Simulation summary

vanadium ditelluride (VTe$_2$), sheet; LDA (remark: doubtful); density of states N(E) averaged over approximately E$_F$ ± 0.2 eV 0.750 states/eV per atom; near-E$_F$ spin polarization -20.35 %
lithium niobium oxide (LiNb$_2$O$_5$) [Cmmm]; PBEsol; density of states N(E) averaged over approximately E$_F$ ± 0.2 eV 0.198 states/eV per atom; VRH shear modulus G 78.36 GPa; modulus of elasticity (Hill average) 206.8 GPa; Poisson's ratio (Voigt–Reuss–Hill average) 0.319; aggregate compressional wave velocity V$_P$ 7.919 km s⁻¹; polycrystalline transverse sound velocity 4.079 km s⁻¹
LaMn2Ge2 [I4/mmm], +2.25% shear strain between [001] and [100]; PBE; density of states N(E) averaged over approximately E$_F$ ± 0.2 eV 0.667 states/eV per atom; near-E$_F$ spin polarization -31.81 %; largest atomic spin magnetic moment 2.130 Bohr magnetons; strain energy E$_s$ 2.231 meV/atom; shear stress τ 1.752 GPa; vs experimental value: unstrained LaMn2Ge2 (I4/mmm): ordered moment 3 μB (for Mn, 2 K, neutron diffraction)
ordered Ge$_{0.5}$Si$_2$Sn$_{0.5}$C$_2$ [Imm2]; r2SCAN+rVV10; density of states N(E) averaged over approximately E$_F$ ± 0.2 eV 0.085 states/eV per atom
antiperovskite Co3SnC [Pm-3m]; PBEsol; density of states N(E) averaged over approximately E$_F$ ± 0.2 eV 0.827 states/eV per atom; near-E$_F$ spin polarization -4.37 %; largest atomic spin magnetic moment 0.476 Bohr magnetons
ordered W$_{0.5}$Mo$_{0.5}$N [Imm2], [100] axis strained uniaxially by +1%; r2SCAN; density of states N(E) averaged over approximately E$_F$ ± 0.2 eV 0.511 states/eV per atom; average v$_F$ 5.972 10⁵ m/s; strain energy E$_s$ 1.709 meV/atom; uniaxial stress (tension positive) 5.469 GPa
hafnium titanium iridium silicide (HfTi$_2$IrSi$_4$) [Pm], +1.5% isotropic strain within the (001) plane; LAK; density of states N(E) averaged over approximately E$_F$ ± 0.2 eV 0.436 states/eV per atom
InGa3N3Sb [Pmm2]; PW91; density of states N(E) averaged over approximately E$_F$ ± 0.2 eV 0.130 states/eV per atom
Ge$_2$IrPt$_3$Si$_2$ [Pm], +1% isotropic strain within the (001) plane; PBE; density of states N(E) averaged over approximately E$_F$ ± 0.2 eV 0.282 states/eV per atom; strain energy E$_s$ 2.552 meV/atom; average in-plane stress (σ$_{xx}$ + σ$_{yy}$)/2 (tensile > 0) 2.665 GPa
hafnium niobium carbide (HfNbC$_2$) [P4/mmm]; vdW-DF; density of states N(E) averaged over approximately E$_F$ ± 0.2 eV 0.317 states/eV per atom; average v$_F$ 6.724 10⁵ m/s; VRH shear modulus G 190.4 GPa; modulus of elasticity (Hill average) 457.6 GPa; elastic modulus C$_{11}$ 499.4 GPa; elastic modulus C$_{12}$ 154.1 GPa
fluorite-type CoSi2 [Fm-3m], +2.4% biaxial strain in the (001) plane; r2SCAN; density of states N(E) averaged over approximately E$_F$ ± 0.2 eV 0.331 states/eV per atom; average v$_F$ 7.604 10⁵ m/s; strain energy E$_s$ 9.919 meV/atom; average in-plane stress (σ$_{xx}$ + σ$_{yy}$)/2 (tensile > 0) 5.505 GPa
bcc indium; PBE; density of states N(E) averaged over approximately E$_F$ ± 0.2 eV 0.472 states/eV per atom; average v$_F$ 14.64 10⁵ m/s; elastic modulus C$_{11}$ 35.45 GPa; elastic modulus C$_{12}$ 36.75 GPa; elastic modulus C$_{44}$ 9.87 GPa
intermetallic Co$_2$PtAl$_2$ [I4/mmm], using the Co$_2$CuAl$_2$ cell parameters; LAK; density of states N(E) averaged over approximately E$_F$ ± 0.2 eV 0.387 states/eV per atom; near-E$_F$ spin polarization -19.22 %; largest atomic spin magnetic moment 1.622 Bohr magnetons
intermetallic Ag$_7$Cd [Cmmm], +2% isotropic strain within the (010) plane; LDA; density of states N(E) averaged over approximately E$_F$ ± 0.2 eV 0.246 states/eV per atom; average in-plane stress (σ$_{xx}$ + σ$_{yy}$)/2 (tensile > 0) 1.530 GPa
Al$_2$As$_4$BIn [P3m1]; LDA; density of states N(E) averaged over approximately E$_F$ ± 0.2 eV 0.040 states/eV per atom
intermetallic TiTaRuAl [Pmmm]; PBE (remark: doubtful: it relaxed to a cell whose proportions differ from the given one's by over 8%); density of states N(E) averaged over approximately E$_F$ ± 0.2 eV 0.833 states/eV per atom; average v$_F$ 3.596 10⁵ m/s
cobalt platinum boride (CoPtB$_2$) [Amm2]; RPBE; density of states N(E) averaged over approximately E$_F$ ± 0.2 eV 0.446 states/eV per atom; average v$_F$ 3.814 10⁵ m/s
Ti4C3N [Pm-3m], +1.5% uniaxial strain along [001]; PBE+D2; density of states N(E) averaged over approximately E$_F$ ± 0.2 eV 0.227 states/eV per atom; strain energy E$_s$ 3.148 meV/atom; uniaxial stress (tension positive) 6.789 GPa
epsilon-nickel nitride, +1% isotropic strain within the (0001) plane; PBE+rVV10L; density of states N(E) averaged over approximately E$_F$ ± 0.2 eV 0.584 states/eV per atom; strain energy E$_s$ 1.561 meV/atom; average in-plane stress (σ$_{xx}$ + σ$_{yy}$)/2 (tensile > 0) 2.568 GPa
intermetallic Ag$_4$PdNiSn$_2$ [Pm], +3% isotropic strain within the (001) plane; PBE; density of states N(E) averaged over approximately E$_F$ ± 0.2 eV 0.454 states/eV per atom
hafnium cobalt nickel silicide (HfCoNiSi$_2$) [I$\bar{4}$m2]; PBEsol; density of states N(E) averaged over approximately E$_F$ ± 0.2 eV 0.693 states/eV per atom; near-E$_F$ spin polarization 5.27 %; largest atomic spin magnetic moment 0.286 Bohr magnetons
ordered PtSb$_{0.5}$As$_{0.5}$ [P$\bar{6}$m2], +2% biaxial strain in (0001), no Poisson relaxation; PBE (remark: doubtful: the average over energy may be far from the value at the Fermi level itself, and can even change the other way); density of states N(E) averaged over approximately E$_F$ ± 0.2 eV 0.483 states/eV per atom
BrCLiSr$_2$ [P4/mmm]; PBEsol; density of states N(E) averaged over approximately E$_F$ ± 0.2 eV 0.230 states/eV per atom
LaCo2B2 [I4/mmm]; r2SCAN; density of states N(E) averaged over approximately E$_F$ ± 0.2 eV 0.400 states/eV per atom